First-principles data

| Crystal | Space group | Case | Functional | Remark | Result | experiment |
|---|---|---|---|---|---|---|
| ordered In₁.₅Al₀.₅S₃ | Cm, no. 8 | P = 2 GPa | DFT (LDA) | - | calculated bandgap 0.64 eV | - |
| Cd₂MnS₃ | P6₃mc, no. 186 | - | PET-OMat-S (machine-learned potential) | not the ground state | VRH shear modulus G 16.01 GPa; Hill-averaged Young's modulus 43.74 GPa; elastic tensor component C11 76.39 GPa; elastic tensor component C12 46.14 GPa; elastic tensor component C13 39.37 GPa; elastic tensor component C33 88.23 GPa | - |
| BaIrRhO₆ | P312, no. 149 | uniaxial strain ∥ [0001]: +0.5% | SevenNet-0 (machine-learned potential) | - | frequency of the lowest Γ-point optical mode (negative values denote imaginary frequencies) 80.85 1/cm | - |
| Nb₂WB₆ | R-3m, no. 166 | - | HISS | - | density of electronic states g(E) within roughly 0.4 eV on either side of the Fermi level 0.298 states/eV per atom; VRH shear modulus G 209.7 GPa; Hill-averaged Young's modulus 515.9 GPa; frequency of the highest optical mode at Γ in the computed cell 895.3 1/cm; Poisson's ratio (Hill) 0.230; longitudinal wave speed cL in a polycrystal 8.140 km/s | - |
| rock-salt lead telluride | Fm-3m, no. 225 | - | DFT-PBEsol | - | volume 33.4 Å³/atom | volume = 29.18 Å³/atom (diffraction) |
| SrZrO₂Te | P4mm, no. 99 | - | DFT-PBEsol | doubtful | directionally averaged hole effective mass (harmonic mean) 0.793 m₀ | - |
| LiMoOsIn | F-43m, no. 216 | - | DFT-r2SCAN | - | density of electronic states g(E) within roughly 0.2 eV on either side of the Fermi level 0.097 states/eV per atom | - |
| CuCNSe | P6₃mc, no. 186 | in the unit cell of CuCNS | r2SCAN+D3(BJ) | without LO-TO splitting | top zone-centre optical mode 2265 1/cm | - |
| CaMgIn | P4/nmm | - | DFT-PBEsol | - | density of electronic states g(E) within roughly 0.2 eV on either side of the Fermi level 0.445 states/eV per atom | - |
| WNi₆Sn | P4/mmm, no. 123 | - | DFT-HSE06 | - | frequency of the lowest Γ-point optical mode (negative values denote imaginary frequencies) 106.0 1/cm | - |
| Sn5SiC6 | Cm | - | PET-OMat-S (machine-learned potential) | - | transverse sound velocity vt of the polycrystalline aggregate 3.302 km/s; Debye temperature derived from elastic moduli 436.2 K | - |
| CuTaN2 | R-3m | - | DFT-PBEsol | doubtful: the gap is so narrow that the bands may be inverted | directionally averaged hole effective mass (harmonic mean) 0.739 m₀ | - |
| FrInO2 | I-42d | - | DD-r2SCANH | - | calculated bandgap 4.29 eV | - |
| ordered TiGe₀.₅Si₀.₅ | Amm2, no. 38 | - | DFT-r2SCAN | - | formation energy -0.45 eV per atom | - |
| orthorhombic perovskite strontium zirconate | Pnma, no. 62 | - | DFT-r2SCAN | - | static k value 35.5 | static permittivity = 38 (ceramic, 293 K) |
| MoRuHg | I4mm, no. 107 | - | DFT-HSE06 | - | compression modulus 162 GPa | - |